Computed values

| compound | symmetry | case | method | remark | result | experiment |
|---|---|---|---|---|---|---|
| Pd2AuTe6 | P-31m | - | PBEsol | - | formation energy per atom -0.28 eV/atom | - |
| CaGa2GeO6 | R-3 | - | MACE-MPA-0 (machine-learned potential) | - | shear modulus (VRH average) 52.69 GPa; Young's modulus E in the Hill approximation 135.6 GPa; elastic stiffness coefficient c11 269.4 GPa; elastic stiffness coefficient c12 107.2 GPa; elastic stiffness coefficient c13 34.86 GPa; elastic stiffness coefficient c33 139.8 GPa | - |
| Pb2FeNbO6 | Fm-3m | +1.6% uniaxial deformation along [110] | HSE06 | not the ground state | calculated energy band gap 2.48 eV | unstrained PbFe0.5Nb0.5O3 (perovskite, Cm): band gap = 2.67 eV (ceramic) |
| Al4SiO8 | C2/m | - | PBEsol | - | cell volume per atom 9.6 A^3/atom | - |
| AlN | F-43m | at 9 GPa | evGW0@r2SCAN | - | calculated direct gap E_g,dir 6.862 eV | AlN (F-43m): smallest direct gap = 5.93 eV (film, spectroscopic ellipsometry) |
| Ag2CdSnTeS2Se | Cm | - | PET-MAD-S 1.6+D3(BJ) (machine-learned potential) | - | formation energy per atom -0.40 eV/atom | - |
| FeCSi | C2/m | at the lattice parameters of FeBSi | PBEsol+DMFT | - | highest long-lived on-site d-electron moment in the paramagnetic (PM) phase 0.414 Bohr magnetons; largest instantaneous d-electron local moment 1.694 Bohr magnetons; mass enhancement factor 1.533 | - |
| NbCo4B2 | Cmmm | ferromagnetic configuration | r2SCAN | doubtful: it includes the strain energy of another functional's geometry | formation energy per atom -0.26 eV/atom | - |
| CoAg3C6N6 | P-31m | - | HSE06 | doubtful: it includes the strain energy of another functional's geometry | formation energy per atom 0.34 eV/atom | - |
| NaScS2 | P63/mmc | - | revM06 | - | calculated direct gap E_g,dir 5.162 eV | - |
| Na2NiO3 | C2/m | on the lattice of Na2PdO3 | CAM-B3LYP | - | calculated direct gap E_g,dir 5.395 eV | - |
| Ru3Pt2Ni | P3m1 | - | HSE06 | - | calculated energy band gap 0.00 eV | - |
| moly disulfide (MoS2) | P-6m2 | pressure: 2 GPa | HSE06 | - | average electron effective mass 0.59 m0 | MoS2 (P63/mmc): electron mass = 0.85 m_e (approximate, electron-doped surface layer, density of order 1e13 cm-2, ARPES) |
| Ba2CuSi2O7 | P-421m | - | r2SCAN0 | - | highest spin magnetic moment among all atomic sites 0.822 Bohr magnetons | - |
| Fe3Sn2 | R-3m | - | PET-OMat-S (machine-learned potential) | - | cell volume per atom 16.2 A^3/atom | - |
| Hf2SnS4Se2 | P3m1 | biaxially strained by -0.75% in the (0001) plane | rev-vdW-DF2 | - | calculated direct gap E_g,dir 1.105 eV | - |
| CaF2 | Fm-3m | -0.5% uniaxial strain along [111] | HSE06 | - | calculated direct gap E_g,dir 9.624 eV; hole effective mass m_h* harmonically averaged over directions 1.946 m0; strain energy E_s 0.091 meV/atom; σ_uniaxial (tensile > 0) -0.436 GPa | unstrained CaF2 (Fm-3m): smallest direct gap = 12.1 eV (far-UV reflectance) |
| SnGe12Si3 | Pm | - | PBEsol | - | calculated energy band gap 0.00 eV | - |
| TaCoPtAl | F-43m | - | MACE-MPA-0 (machine-learned potential) | - | softest optical mode frequency at q = 0 (negative if unstable) 71.17 cm⁻¹ | - |
| CsO2Cl | Cmcm | biaxially strained by +3% in the (100) plane | r2SCAN0 | - | calculated energy band gap 5.34 eV | - |
| KSbN2 | Fd-3m | - | HSE06 | - | photon energy at which the absorption coefficient reaches 10 μm⁻¹ 3.030 eV; reflectance at 589 nm 14.47 %; refractive index n (λ = 589 nm) 2.228; k (589 nm) 0.026; refractive index n (λ = 193 nm) 1.863; k (193 nm) 0.810 | - |
| Hf5Os4Co | P4/mmm | biaxially strained by -1.5% in the (001) plane | SevenNet-l3i5 (machine-learned potential) | - | strain energy E_s 4.354 meV/atom; avg. in-plane stress (+ = tension) -2.762 GPa | - |
| InAl3Te4 | P63mc | - | PBEsol+D3(BJ) | - | cell volume per atom 29.7 A^3/atom | - |
| UMn2Ge2 | I4/mmm | +3.6% biaxial strain in the (001) plane | MACE-MPA-0 (machine-learned potential) | - | strain energy E_s 14.40 meV/atom; avg. in-plane stress (+ = tension) 3.701 GPa | - |
| Ga5N3P2 | R3m | biaxially strained by +1.5% in the (0001) plane | BLYP | - | DOS within ~0.2 eV of E_F 0.045 states/eV per atom | - |
| VPtS2Se2 | Pm | - | PBEsol+DMFT | - | calculated energy band gap 0.00 eV | - |
| Cu2InAlO4 | P2/m | biaxially strained by -0.5% in the (100) plane | r2SCAN | - | hole effective mass m_h* harmonically averaged over directions 1.173 m0; strain energy E_s 0.505 meV/atom; avg. in-plane stress (+ = tension) -1.135 GPa | - |
| KLiZnTe2 | I-4m2 | - | EV93 | - | average electron effective mass 0.23 m0 | - |
| MnSe | P63/mmc | - | WC | - | net magnetization 0.00 μB/atom | - |
| TaMo2 | P63/mmc | - | r2SCAN | doubtful | ρ 12.16 g/cm3 | - |
| LaFeSi3 | I4mm | -1.5% uniaxial deformation along [110] | MS-PBEl | - | cell volume per atom 16.7 A^3/atom | - |
| Hf3Te2 | I4/mmm | - | rVV10 | - | DOS within ~0.2 eV of E_F 0.524 states/eV per atom | - |